GaSb (gallium(III) antimonide); r2SCAN+rVV10; Hill shear modulus: 31.42 GPa; E$_{VRH}$: 78.96 GPa; c$_{11}$: 84.65 GPa; c$_{12}$: 38.78 GPa; c$_{44}$: 38.80 GPa [expt.: shear modulus = 34.2 GPa (isotropic average of measured elastic constants), Young's modulus = 76 GPa (sphalerite), C11 = 89.7 GPa (302 K, ultrasonic pulse-echo), C12 = 40.4 GPa (ZnS type, single crystal, adiabatic), C44 = 43.3 GPa (single crystal, 298 K, adiabatic)]
Ge1 Si6 Sn1 [P$\bar{4}$2m], at 0.5 GPa; SevenNet-0 (machine-learned potential) (remark: without LO-TO splitting); highest Γ-point phonon frequency: 404 1/cm
Br3 I3 Rb2 S1 [R3m], +1.5% shear strain between [0001] and [1-100]; PBE0@PBE; theoretical lowest direct band-gap energy E$_{dir}$: 2.446 eV
parascandolaite (potassium magnesium trifluoride), +2.4% biaxial strain in the (001) plane; DFT-PBE; softest optical mode frequency at q = 0 (negative if unstable): 129.0 1/cm; ⟨ε$_∞$⟩: 2.036; direction-averaged n(0): 1.427; refractive index difference n$_e$ − n$_o$: -0.004 [expt.: unstrained KMgF3 (Pm-3m): electronic permittivity = 1.85 (single crystal, infrared reflectivity at room temperature), refractive index = 1.404 (powder, at 589 nm, grain immersion)]
Ge3Si3N8 [Cc], -0.5% biaxial strain in the (100) plane; DFT-PBEsol; lattice constant a: 8.054 Å; b: 13.76 Å; c-axis lattice parameter: 5.747 Å; volumetric mass density: 4.318 g/cc; mean nearest-neighbour (NN) spacing: 1.765 Å; shortest N–neighbor distance in the first coordination shell: 1.734 Å
Ge2 O6 Sn1 [C222], at 8 GPa; DFT-PBE; electron band mass: 0.29 m_e
Mn4 P8 Si1 [I4$_1$/a]; DFT-PBE; net magnetic moment μ: 0.34 μB per atom
Mg5 Se2 Te3 [Cm]; DFT-r2SCAN; atomic volume: 30.5 A^3/atom
Cd2 F6 K1 Rb1 [Fm$\bar{3}$m]; DFT-PBE (remark: doubtful); directional harmonic mean hole mass ⟨1/m$_h$*⟩⁻¹: 0.967 m_e
Co3 Ge1 Si2 Ti3 [P$\bar{6}$2m], +1.6% biaxial strain in the (0001) plane; optB86b-vdW; electronic DOS in a window of about ±0.2 eV centered on the Fermi energy: 0.881 states/eV per atom
Ge2 Ru1 [Cmce], -2% biaxial strain in the (001) plane; BLYP; electronic DOS in a window of about ±0.4 eV centered on the Fermi energy: 0.684 states/eV per atom; strain energy per atom: 4.889 meV per atom; average in-plane stress (σ$_{xx}$ + σ$_{yy}$)/2 (tensile > 0): -2.022 GPa
TiOF (titanium(III) oxyfluoride) [R$\bar{3}$m], +1% biaxial strain in the (0001) plane; PET-OMat-S (machine-learned potential); atomic volume: 10.5 A^3/atom
Al1 Ga1 In1 N3 [P3m1], +1.2% uniaxial strain along [0001]; HSE06@PBE; theoretical band gap: 1.46 eV
Cr4 O5 [Cmcm]; DFT-PBEsol; net magnetic moment μ: 1.49 μB per atom
Ti3Nb3Al2C4 [P3m1]; DFT-r2SCAN; theoretical band gap: 0.00 eV
Cl3 K1 Na2 [Immm], +3% uniaxial strain along [100]; DFT (LDA); strain energy per atom: 2.011 meV per atom; applied uniaxial stress (σ > 0 for tension): 0.934 GPa
HfZrNbN3 [P3m1], +1% biaxial strain in the (0001) plane; DFT-PBE; lattice strain Δd/d$_0$ of the (0001) planes: -0.898 %
Sc2Ge2Te5 [P-3m1], -3.6% uniaxial strain along [0001]; rev-vdW-DF2; atomic volume: 28.0 A^3/atom
AuCu3Sn4 [P2/m]; PW91; heat of formation: -0.07 eV per atom
Co1 Ni1 Pd1 Pt1 [Cmmm]; PET-OMat-S (machine-learned potential); incompressibility: 180 GPa
layered perovskite KLaTiO$_4$, +0.8% biaxial strain in the (001) plane; DFT-PBEsol; electron band mass: 0.80 m_e
Al3 Ni1 Ru1 [I4mm]; DFT-PBE; electronic DOS in a window of about ±0.2 eV centered on the Fermi energy: 0.320 states/eV per atom
Mo3 Te8 W1 [Pmm2]; optB88-vdW (remark: doubtful: it includes the strain energy of another functional's geometry); heat of formation: -0.10 eV per atom
Se1 Te1 W1 [P$\bar{6}$m2], +0.5% biaxial strain in the (0001) plane; rev-vdW-DF2; lattice strain Δd/d$_0$ of the (0001) planes: -0.239 %
cinnabar (mercuric sulfide), -2.25% biaxial strain in the (10-10) plane; HSE06@PBE; theoretical band gap: 1.80 eV [expt.: unstrained HgS (P3221): band gap = 2.0 eV]
La1 O8 Si2 Ta1 [I$\bar{4}$m2]; DFT-PBE (remark: doubtful); electron band mass: 2.34 m_e
As2 In3 P1 [Imm2]; r2SCAN+D3(BJ); atomic volume: 27.2 A^3/atom
SnI$_4$ (tin tetraiodide) [P2/c]; PET-OMat-S+D3(BJ) (machine-learned potential); atomic volume: 39.3 A^3/atom [expt.: SnI4 (Pa-3): volume = 46.07 Å³/atom (diffraction)]
Mo1 Pt5 [Cm], +1% biaxial strain in the (001) plane; MACE-MPA-0 (machine-learned potential); strain energy per atom: 2.190 meV per atom; average in-plane stress (σ$_{xx}$ + σ$_{yy}$)/2 (tensile > 0): 2.138 GPa
spinel cadmium indium oxide, +0.8% biaxial strain in the (001) plane; DFT-PBE; strain energy per atom: 0.677 meV per atom; average in-plane stress (σ$_{xx}$ + σ$_{yy}$)/2 (tensile > 0): 1.050 GPa
Ge7 Pb1 [Pmm2]; GFN1-xTB (tight binding); Hill shear modulus: 20.05 GPa; E$_{VRH}$: 54.02 GPa
Ge1 Hf4 Si3 [P2/m]; PET-OMat-S (machine-learned potential) (remark: without LO-TO splitting); highest Γ-point phonon frequency: 354 1/cm